{"formula": "Hf5Os4Co", "sg": "P4/mmm, tetragonal", "case": "+1.5% biaxial strain parallel to (001)", "xc": "GGA-PBEsol", "lattice parameter a [Å]": 3.266, "cell parameter along the c axis [Å]": 15.74, "calculated density [g/cm^3]": 16.94, "mean NN distance [Å]": 2.786, "shortest Co nearest-neighbour distance [Å]": 2.752, "longest Co–X distance (X = first-shell neighbor) [Å]": 2.752}
{"formula": "Cu2HgSiSe4", "sg": "I-42m, tetragonal", "experimental value": "Cu2HgSiSe4 (wurtz-stannite, Pmn21): density = 6.248 g/cm³ (300 K, X-ray)", "xc": "r²SCAN", "lattice parameter a [Å]": 5.754, "cell parameter along the c axis [Å]": 10.88, "calculated density [g/cm^3]": 6.192, "mean NN distance [Å]": 2.381}
{"formula": "KOsOCl4", "sg": "C2/m, monoclinic", "case": "-0.8% axial strain in the [010] direction", "xc": "r2SCAN+D3(BJ)", "lattice parameter a [Å]": 12.16, "lattice parameter b [Å]": 3.676, "cell parameter along the c axis [Å]": 7.247, "calculated density [g/cm^3]": 4.182, "mean NN distance [Å]": 2.313, "shortest O nearest-neighbour distance [Å]": 1.838}
{"formula": "Ta2W3N5", "sg": "Amm2, orthorhombic", "xc": "r²SCAN", "lattice parameter a [Å]": 2.888, "lattice parameter b [Å]": 2.890, "cell parameter along the c axis [Å]": 25.09, "calculated density [g/cm^3]": 15.60, "mean NN distance [Å]": 2.200, "shortest N nearest-neighbour distance [Å]": 2.186}
{"formula": "Fe5PdNi6", "sg": "Cmmm, orthorhombic", "xc": "GGA-PBEsol", "lattice parameter a [Å]": 3.532, "lattice parameter b [Å]": 10.65, "cell parameter along the c axis [Å]": 7.100, "calculated density [g/cm^3]": 9.172, "mean NN distance [Å]": 2.468}
{"formula": "Co9AgCu2", "sg": "P-1", "case": "-1% biaxial strain in the (001) plane", "xc": "GGA-PBEsol", "lattice parameter a [Å]": 4.297, "lattice parameter b [Å]": 6.575, "cell parameter along the c axis [Å]": 9.781, "calculated density [g/cm^3]": 9.621, "mean NN distance [Å]": 2.424, "shortest Ag nearest-neighbour distance [Å]": 2.523}
{"formula": "La4Ru4AlGa", "sg": "C2", "case": "-1.2% biaxial strain in the (100) plane", "xc": "r²SCAN", "lattice parameter a [Å]": 10.26, "lattice parameter b [Å]": 5.859, "cell parameter along the c axis [Å]": 7.783, "calculated density [g/cm^3]": 7.998, "mean NN distance [Å]": 2.602, "shortest Ru nearest-neighbour distance [Å]": 2.561}
{"formula": "Mo5Al2C2N", "sg": "R-3m, rhombohedral", "case": "15 GPa", "xc": "r²SCAN", "lattice parameter a [Å]": 2.882, "cell parameter along the c axis [Å]": 49.45, "calculated density [g/cm^3]": 8.007, "mean NN distance [Å]": 2.229, "shortest Mo nearest-neighbour distance [Å]": 2.082, "longest Mo–X distance (X = first-shell neighbor) [Å]": 2.151}
{"formula": "Eu3HgSTe3", "sg": "R3m, rhombohedral", "case": "+1% biaxial strain parallel to (11-20)", "xc": "GGA-PBEsol", "lattice parameter a [Å]": 4.358, "cell parameter along the c axis [Å]": 43.63, "calculated density [g/cm^3]": 7.509, "mean NN distance [Å]": 3.037, "shortest Hg nearest-neighbour distance [Å]": 3.039, "longest Hg–X distance (X = first-shell neighbor) [Å]": 3.155}
{"formula": "C4H5N3O2", "sg": "P1, triclinic", "case": "3 GPa", "experimental value": "C4H5N3O2 (P1): a = 3.898, b = 5.723, c = 6.267 Å (single crystal, 104.8 K, single-crystal X-ray diffraction, on the paper's own axes)", "xc": "r2SCAN+D3(BJ)", "lattice parameter a [Å]": 3.528, "lattice parameter b [Å]": 5.441, "cell parameter along the c axis [Å]": 6.113, "calculated density [g/cm^3]": 1.853, "mean NN distance [Å]": 1.169, "shortest N nearest-neighbour distance [Å]": 1.231}
{"formula": "SnSi2", "sg": "Pmna, orthorhombic", "xc": "r²SCAN", "lattice parameter a [Å]": 4.036, "lattice parameter b [Å]": 12.55, "cell parameter along the c axis [Å]": 5.716, "calculated density [g/cm^3]": 4.011, "mean NN distance [Å]": 2.440, "shortest Sn nearest-neighbour distance [Å]": 2.585}
{"formula": "WMoRuNi", "sg": "Pmm2, orthorhombic", "case": "-1.6% axial strain in the [010] direction", "xc": "r²SCAN", "lattice parameter a [Å]": 2.773, "lattice parameter b [Å]": 4.253, "cell parameter along the c axis [Å]": 4.703, "calculated density [g/cm^3]": 13.16, "mean NN distance [Å]": 2.634, "shortest W nearest-neighbour distance [Å]": 2.652}
{"formula": "T-phase bismuth ferrite", "experimental value": "BiFeO3 (R3c): density = 8.37 g/cm³", "xc": "r2SCAN+rVV10", "lattice parameter a [Å]": 3.713, "cell parameter along the c axis [Å]": 4.694, "calculated density [g/cm^3]": 8.026, "mean NN distance [Å]": 1.984, "shortest Fe nearest-neighbour distance [Å]": 1.834, "longest Fe–X distance (X = first-shell neighbor) [Å]": 1.971}
{"formula": "Ni2AgS4", "sg": "P2/m", "case": "-2.4% biaxial strain in the (001) plane", "xc": "r²SCAN", "lattice parameter a [Å]": 5.853, "lattice parameter b [Å]": 6.791, "cell parameter along the c axis [Å]": 6.507, "calculated density [g/cm^3]": 5.030, "mean NN distance [Å]": 2.260, "shortest Ag nearest-neighbour distance [Å]": 2.451}
{"formula": "Mg3Pd4Ga2", "sg": "P-3m1, trigonal", "case": "-1.2% biaxial strain parallel to (0001)", "xc": "r²SCAN", "lattice parameter a [Å]": 4.324, "cell parameter along the c axis [Å]": 8.446, "calculated density [g/cm^3]": 7.749, "mean NN distance [Å]": 2.643, "shortest Mg nearest-neighbour distance [Å]": 2.640, "longest Mg–X distance (X = first-shell neighbor) [Å]": 3.270}
{"formula": "C7H10O5", "sg": "P2_1, monoclinic", "case": "0.5 GPa", "xc": "r2SCAN+D3(BJ)", "lattice parameter a [Å]": 5.092, "cell parameter along the c axis [Å]": 9.511, "calculated density [g/cm^3]": 1.573, "mean NN distance [Å]": 1.143, "shortest O nearest-neighbour distance [Å]": 0.989, "longest O–X distance (X = first-shell neighbor) [Å]": 1.474}
{"formula": "Ti3MoSi4", "sg": "Pm, monoclinic", "case": "-4.5% biaxial strain parallel to (001)", "xc": "r²SCAN", "lattice parameter a [Å]": 4.733, "lattice parameter b [Å]": 3.488, "cell parameter along the c axis [Å]": 6.751, "calculated density [g/cm^3]": 5.244, "mean NN distance [Å]": 2.393, "shortest Ti nearest-neighbour distance [Å]": 2.450}
{"formula": "AgCuHgSiSe4", "sg": "I-4, tetragonal", "xc": "HSE", "lattice parameter a [Å]": 5.831, "cell parameter along the c axis [Å]": 11.44, "calculated density [g/cm^3]": 6.115, "mean NN distance [Å]": 2.406}
{"formula": "C6H16O4P2", "sg": "P-1, triclinic", "case": "2 GPa", "experimental value": "C6H16O4P2 (P-1): a = 5.109, b = 6.242, c = 8.88 Å (single crystal, 294.2 K, single-crystal X-ray diffraction, on the paper's own axes)", "xc": "HSE06+D3", "lattice parameter a [Å]": 4.695, "lattice parameter b [Å]": 6.172, "cell parameter along the c axis [Å]": 8.342, "calculated density [g/cm^3]": 1.603, "mean NN distance [Å]": 1.116, "shortest C nearest-neighbour distance [Å]": 1.091}
{"formula": "Pb4SnSe2Te3", "sg": "R-3m, rhombohedral", "case": "+0.75% biaxial strain parallel to (0001)", "xc": "HSE", "lattice parameter a [Å]": 4.518, "cell parameter along the c axis [Å]": 54.52, "calculated density [g/cm^3]": 7.691, "mean NN distance [Å]": 3.162, "shortest Sn nearest-neighbour distance [Å]": 3.069, "longest Sn–X distance (X = first-shell neighbor) [Å]": 3.069}
{"formula": "RbCuGe2", "sg": "P4_2/mmc, tetragonal", "xc": "HSE", "lattice parameter a [Å]": 6.648, "average Ge-site bond length (first coordination sphere) [Å]": 2.144}
{"formula": "MnSn6", "sg": "Cmcm, orthorhombic", "xc": "GGA-PBEsol", "lattice parameter a [Å]": 8.879, "lattice parameter b [Å]": 6.595, "cell parameter along the c axis [Å]": 11.56, "calculated density [g/cm^3]": 7.530, "mean NN distance [Å]": 2.836}
{"formula": "Sr6In2O", "sg": "Fm-3m, cubic", "xc": "r²SCAN", "lattice parameter a [Å]": 10.68, "calculated density [g/cm^3]": 4.209, "mean NN distance [Å]": 2.841}
{"formula": "NbCoSn", "sg": "P-62m", "experimental value": "NbCoSn (MgAgAs type, F-43m): density = 8.54 g/cm³ (X-ray density)", "xc": "GGA-PBEsol", "lattice parameter a [Å]": 6.710, "cell parameter along the c axis [Å]": 3.670, "calculated density [g/cm^3]": 9.419, "mean NN distance [Å]": 2.555}